Ru2Ge3 (I4/mmm, No. 139) by GGA-PBE -> net magnetic moment 0.20 μB per atom
CoNi3Si8 (C2/m, No. 12), +1% uniaxial strain parallel to [010] by DFT-LDA -> lattice constant a 12.49 Å, lattice constant b 3.810 Å, lattice constant c 6.487 Å, density 5.032 g/cm³, mean distance to the nearest neighbour 2.290 Å, shortest distance from Si to its first shell of neighbours 2.277 Å
hexagonal PtSn by PET-OMAD-S (machine-learned potential) -> volume 20.0 Å³ per atom [experiment: volume 19.81 Å³/atom (diffraction)]
MgZr (P-6m2, No. 187) by PET-MAD-S 1.6 (machine-learned potential) -> volume 22.5 Å³ per atom
zinc blende copper monoiodide by rSCAN (remark: doubtful: it includes the strain energy of another functional's geometry) -> energy relative to the P-3m1 structure 0.70 meV/atom
Mg2Br3I (P3m1, No. 156) by vdW-DF-cx -> calculated band gap 3.20 eV
NbW2S6, 2D sheet, uniaxial Δa/a0 = +1.2%, with a the shortest lattice vector by PET-MAD-S 1.6 (machine-learned potential) -> energy relative to the unstrained cell 1.498 meV/atom, uniaxial stress, positive in tension 1.301 N/m
thortveitite-type In2Ge2O7 (C2/m), +0.5% uniaxial strain along [001] by GGA-PBEsol -> lattice constant a 6.646 Å, lattice constant b 8.850 Å, lattice constant c 4.985 Å, density 5.641 g/cm³, mean distance to the nearest neighbour 1.824 Å, shortest distance from In to its first shell of neighbours 2.123 Å [experiment: In2Ge2O7 (C2/m): a = 6.647, b = 8.773, c = 4.918 Å (300 K, X-ray diffraction, on the paper's own axes)]
Cd2Sn2S3Te (P3m1, No. 156) by optB88-vdW -> formation energy -0.50 eV per atom
chromium sesquiselenide (R-3, No. 148), +2.25% strain along [0001], no Poisson relaxation by SevenNet-0 (machine-learned potential) -> energy relative to the unstrained cell 2.326 meV/atom, uniaxial stress, positive in tension 1.619 GPa
Ge5Si3 (Cm), +3% biaxial strain in the (001) plane by GGA-PBEsol -> volume 22.7 Å³ per atom
Pb2SbBr (P4/mmm), on the lattice of Pb2SbCl by AM05+SOC (remark: doubtful) -> mean Fermi velocity 4.982 10⁵ m/s
SnGeBi4S8, 2D sheet by PW91 -> hole mass (harmonic mean over directions) 0.804 m_e
SnPtSe4 (P2/c), -2.4% uniaxial strain along [010] by rev-vdW-DF2 -> lattice constant a 5.925 Å, lattice constant b 7.457 Å, lattice constant c 6.577 Å, density 7.224 g/cm³, mean distance to the nearest neighbour 2.558 Å, shortest distance from Sn to its first shell of neighbours 2.700 Å
Li2TaNbO6 (R-3, No. 148) by GGA-PBEsol -> mean electron effective mass 0.62 electron masses
Nb2SiC (P4/mmm, No. 123), (001) biaxial strain, ε = +1% by GGA-PBEsol -> density of states within about 0.2 eV of the Fermi level 0.538 states/eV per atom, mean Fermi velocity 5.559 10⁵ m/s, energy relative to the unstrained cell 4.395 meV/atom, mean in-plane stress, positive in tension 4.975 GPa
In4PAs2Sb (R3m) by GGA-PBE (remark: doubtful: it includes the strain energy of another functional's geometry) -> formation energy -0.17 eV per atom
GaB5N4P2 (Amm2, No. 38) by DFT-LDA (remark: doubtful: it includes the strain energy of another functional's geometry) -> formation energy -0.39 eV per atom
RbBSe3 (P2_1/c, No. 14), (100) biaxial strain, ε = +0.8% by PET-OMAD-S (machine-learned potential) -> energy relative to the unstrained cell 0.469 meV/atom, mean in-plane stress, positive in tension 0.325 GPa
AlGaB2N4 (P-42m) by MACE-MPA-0 (machine-learned potential) (remark: without LO-TO splitting) -> highest zone-center phonon frequency 862 cm⁻¹
InScN2 (P3m1) by BLYP -> volume 16.0 Å³ per atom
CoGe2NiSi4 (Pm), on the lattice of CoPt2NiSi4 by GGA-PBE -> mean distance to the nearest neighbour 2.264 Å, mean distance from the Ge site to its 10 nearest neighbours 2.740 Å
Na2MgFeF7 (Imma) by r²SCAN -> largest spin moment on one atom 4.300 μB
B11 TiAg (P4/nmm, No. 129), (001) biaxial strain, ε = +1.5% by PW91 -> density of states within about 0.2 eV of the Fermi level 0.445 states/eV per atom, energy relative to the unstrained cell 3.139 meV/atom, mean in-plane stress, positive in tension 1.734 GPa
stannite copper manganese tin sulfide by r²SCAN -> density of states within about 0.2 eV of the Fermi level 0.057 states/eV per atom, spin polarisation near the Fermi level 35.85 %, largest spin moment on one atom 4.021 μB [experiment: ordered moment 4.28 μB (single crystal, for Mn, 2 K, single-crystal neutron diffraction)]
Pb2ZrSnO6 (P4mm), P4mm order with 67% unlike pairs by r²SCAN -> volume 14.2 Å³ per atom
Sn2Pt2S7Se (Cm, No. 8), +3% strain along [100], no Poisson relaxation by optB88-vdW -> hole mass (harmonic mean over directions) 1.066 m_e
spinel cobalt gallate, +2% uniaxial strain parallel to [110] by GGA-PBE -> largest spin moment on one atom 2.541 μB, energy relative to the unstrained cell 2.508 meV/atom, uniaxial stress, positive in tension 3.860 GPa
ZnNi2O4 (Imma, No. 74), -2.25% strain along [100], no Poisson relaxation by GGA-PBE -> net magnetic moment 0.13 μB per atom
Mg6CdZnO8 (P4/mmm, No. 123), (001) biaxial strain, ε = -0.75% by GGA-PBE -> energy relative to the unstrained cell 1.095 meV/atom, mean in-plane stress, positive in tension -2.069 GPa
orthorhombic MgGeN2 (Pna21), -3% biaxial strain in the (001) plane, other dimensions held by r2SCAN+rVV10 -> calculated smallest direct gap 3.943 eV [experiment: MgGeN2 (Pna21): band gap 4.28 eV (film, optical transmittance)]
AgCuAl2 (Cm), +1.6% uniaxial strain along [001] by GGA-PBEsol -> density of states within about 0.2 eV of the Fermi level 0.336 states/eV per atom, mean Fermi velocity 9.616 10⁵ m/s